Computed values

Q: What does HSE06 give for AlB2N3 [I-4m2] (at 3 GPa)?
A: The calculated smallest direct gap is 5.069 eV.

Task: estimate the SCAN0 result for Ba3SrNb2O9 [P-3m1] (-3% biaxial strain in the (10-10) plane).
Answer: calculated smallest direct gap 5.584 eV

Q: What does r²SCAN give for Mg2Cd2Hg2TeS5 [C2] (-3% uniaxial strain along [010])?
A: The calculated smallest direct gap is 1.175 eV.

Q: What does r²SCAN give for ordered Ga0.5Al0.5Sb [R3m] (-1.2% biaxial strain in the (0001) plane)?
A: The calculated smallest direct gap is 0.758 eV.

Q: What does LDA give for Ba4Si3O10 [I4/mmm]?
A: The calculated smallest direct gap is 2.468 eV.

Task: estimate the PBE0+SOC result for ordered Mg0.8Cd0.2S [R3m] (on the lattice of Mg4CdSe5).
Answer: calculated smallest direct gap 3.541 eV

Task: estimate the DD-RSH-CAM result for MgAg2SiS4 [I-4].
Answer: calculated smallest direct gap 3.834 eV

Q: What does DD-r2SCANH give for Li2BaGeO4 [I-42m]?
A: The calculated smallest direct gap is 7.367 eV.

Experimentally, Th3P4 (I-43d) has a band gap of 0.44 eV (experimental value quoted from Schoenes et al.).
Q: What does B1WC give for trithorium tetraphosphide [R-3m]?
A: The calculated smallest direct gap is 0.370 eV.

Q: What does HISS give for silver tantalate [C2/m] (-1.6% biaxial strain in the (010) plane)?
A: The calculated smallest direct gap is 4.067 eV.

Task: estimate the PBEsol result for KMg2GaO4 [I-42m].
Answer: calculated smallest direct gap 2.757 eV

When In0.5Al0.5N (alloy, wurtzite, P63mc) is measured, the optical gap is 2.56 eV (film, sputtered on sapphire, degenerate n-type 10^20-10^21 cm-3, Burstein-Moss shifted).
Q: What does r²SCAN give for ordered In0.5Al0.5N [Pmn21] (+1.6% uniaxial strain along [010])?
A: The calculated smallest direct gap is 1.404 eV.

Task: estimate the r²SCAN result for AgMn2GaTe4 [I-42m] (on the lattice of AgMn2InTe4).
Answer: calculated smallest direct gap 1.603 eV

Task: estimate the r²SCAN result for YZnPO [R-3m].
Answer: calculated smallest direct gap 1.657 eV

Task: estimate the DD-PBE0 result for Cs2CaCd2Te4 [C2/m].
Answer: calculated smallest direct gap 2.602 eV

Task: estimate the HSE06 result for Al2CO [R-3m].
Answer: calculated smallest direct gap 1.763 eV